Calculated properties

Compound, Space group, System, Theory, Remark, Calculated E_gap [eV], experiment
spinel CdAl2O4, Fd-3m, +1.5% shear strain between [110] and [001], GW (G₀W₀@HSE06), -, 5.28, -
CdHgBe2Te4, P3m1, -, DSH, -, 1.64, -
Sr2Cu2SSeF2, P4mm, -, PBEsol0+SOC, -, 3.23, -
Nb2VN3, Amm2, -, r²SCAN, -, 0.00, -
V6B3C, Amm2, on the lattice of Mo6B3C, HSE, -, 0.00, -
WGeO4, I41md, -, DFT-LDA, -, 0.00, -
AlTe, R-3m, -0.75% biaxial strain in the (0001) plane, r²SCANh, -, 1.72, -
Sc4GaAlN6, Amm2, on the lattice of Sc4InAlN6, HSE, -, 1.73, -
AgInSiS4, I-4, on the lattice of AgInSiSe4, DD-r²SCANH, -, 3.17, -
ScGaAl2N4, Cmmm, -, HSE, -, 3.47, -
NbRhIr2, P4/mmm, -, GGA-PBEsol, -, 0.00, -
tetragonal Cu3AsS4, -, +1% uniaxial strain along [100], HSE, doubtful, 1.17, unstrained Cu3AsS4 (I-42m): band gap 1.2 eV
BeHg2Te3, P3m1, -, GW (G₀W₀@HSE06), -, 0.80, -
Mo2Al, P-3m1, -, GAM, -, 0.00, -
MgHfSiO5, Cc, at 4 GPa, HSE, -, 6.25, -
Zn3STe2, Imm2, -, HSE, -, 1.98, -
GaInPSb, I212121, -, DFT-LDA, -, 0.00, -
Lu2Si2O7, Fd-3m, -, DFT-LDA, -, 4.95, "Lu2Si2O7 (C2/m): optical gap 7.15 eV (10 K, exciton peak in synchrotron VUV luminescence excitation)"
InGa5Se5S, Cm, at 3 GPa, HSE06+D3(BJ), -, 1.44, -
TiMn2O6, P-31m, -, mTASK, not the ground state, 1.39, -
Cd6Te5S, I222, -, HSE, -, 0.96, -
CsSrCO3F, P-6m2, "+1.5% biaxial strain in the (11-20) plane, other dimensions held", GGA-PBEsol, -, 4.28, -
SrPd4Ag, F-43m, -, HISS, -, 0.00, -
Al2BAs3, P3m1, -1% uniaxial strain along [0001], DFT-LDA, -, 0.48, -